{"compound": "Hf3MoN2", "space_group": "Amm2", "method": "TPSS", "density of states within about 0.2 eV of the Fermi level [states/eV per atom]": 0.457}
{"compound": "C", "space_group": "Fd-3m, #227", "system": "+4.5% strain along [001], no Poisson relaxation", "method": "PBE", "energy relative to the unstrained cell [meV/atom]": 36.02, "uniaxial stress, positive in tension [GPa]": 44.52}
{"compound": "ordered NaMg0.5Cd0.5", "space_group": "P63/mmc, #194", "system": "+3% uniaxial deformation along [1-100]", "method": "PBE", "density of states within about 0.2 eV of the Fermi level [states/eV per atom]": 0.489, "energy relative to the unstrained cell [meV/atom]": 2.504, "uniaxial stress, positive in tension [GPa]": 0.768}
{"compound": "Sn3As2", "space_group": "Pn-3m, #224", "system": "lattice fixed to that of Zn3As2", "method": "PBEsol", "mean distance to the nearest neighbour [Å]": 2.528, "mean distance from the Sn site to its 4 nearest neighbours [Å]": 2.528}
{"compound": "TiRu", "space_group": "Pm-3m, #221", "system": "lattice fixed to that of HfRu", "method": "optB88-vdW", "elastic constant C44 [GPa]": 45.37, "Poisson's ratio (Hill average)": 0.245, "longitudinal speed of sound in a polycrystal [km/s]": 5.093, "transverse speed of sound in a polycrystal [km/s]": 2.960, "elastic Debye temperature [K]": 379.9}
{"compound": "Pb2InTaO6", "space_group": "I4/m", "method": "r²SCAN", "volume [Å³/atom]": 13.7}
{"compound": "IrCu7", "space_group": "P4/mmm, #123", "method": "PBEsol", "density of states within about 0.2 eV of the Fermi level [states/eV per atom]": 0.466}
{"compound": "MnPtAs", "space_group": "F-43m, #216", "system": "spin polarisation off", "method": "LDA", "remark": "doubtful", "density of states within about 0.4 eV of the Fermi level [states/eV per atom]": 2.350}
{"compound": "Si5Ge3", "space_group": "P-43m", "method": "Tersoff (force field)", "lowest optical phonon at the zone centre (negative if imaginary) [cm⁻¹]": 178.4}
{"compound": "ordered GeS0.5Te0.5", "space_group": "Cm, #8", "system": "-2.4% uniaxial deformation along [100]", "method": "PBE", "remark": "doubtful", "electron effective mass [m_e]": 0.19}
{"compound": "Sr2HfZrO6", "space_group": "C2/m", "method": "HSE06@PBE", "calculated band gap [eV]": 5.68}
{"compound": "NaLiMn2Te4", "space_group": "Pm", "method": "MACE-MPA-0 (machine-learned potential)", "lowest optical phonon at the zone centre (negative if imaginary) [cm⁻¹]": -27.29}
{"compound": "Ge5Si7", "space_group": "Cm", "method": "RPBE", "remark": "doubtful: it includes the strain energy of another functional's geometry", "formation energy [eV/atom]": 0.06}
{"compound": "MoAg", "space_group": "Cmmm", "system": "-2.4% biaxial strain in the (100) plane", "method": "r²SCAN", "longest distance from Mo to its first shell of neighbours [Å]": 3.038, "strain normal to the (100) plane [%]": 4.150}
{"compound": "YInGa2O6", "space_group": "P-3m1, #164", "method": "PBE", "volume [Å³/atom]": 12.5}
{"compound": "HfSnO4", "space_group": "Cmmm, #65", "system": "[010]–[001] shear strain: +4.5%", "method": "GW (G0W0@LDA)", "calculated smallest direct gap [eV]": 4.228}
{"compound": "SrCu3AuSb2", "space_group": "R3m", "method": "LDA", "density of states within about 0.2 eV of the Fermi level [states/eV per atom]": 0.285}
{"compound": "CuO", "system": "sheet, on the lattice of SnO", "method": "LDA", "density of states within about 0.4 eV of the Fermi level [states/eV per atom]": 0.472}
{"compound": "ScTiC2", "space_group": "R-3m, #166", "system": "+2% uniaxial deformation along [0001]", "method": "PBE", "volume [Å³/atom]": 11.5}
{"compound": "BiAsSe2Te", "space_group": "R3m, #160", "system": "lattice fixed to that of BiSbSe2Te", "method": "HSE06", "calculated band gap [eV]": 0.72}
{"compound": "hcp Ir", "space_group": "P63/mmc", "method": "MACE-MPA-0 (machine-learned potential)", "remark": "without LO-TO splitting", "highest zone-center phonon [cm-1]": 178}
{"compound": "face-centered cubic Rh", "system": "at 10 GPa", "method": "PET-MAD-S 1.6 (machine-learned potential)", "volume [Å³/atom]": 13.2, "experiment": "Rh (Fm-3m) at ambient pressure: volume = 13.75 Å³/atom (diffraction)"}
{"compound": "BaZrAl8", "space_group": "C2/m", "system": "+2.4% uniaxial strain along [010]", "method": "PBEsol", "volume [Å³/atom]": 20.6}
{"compound": "In4As3N", "space_group": "P-43m, #215", "method": "PBEsol", "density of states within about 0.2 eV of the Fermi level [states/eV per atom]": 0.110}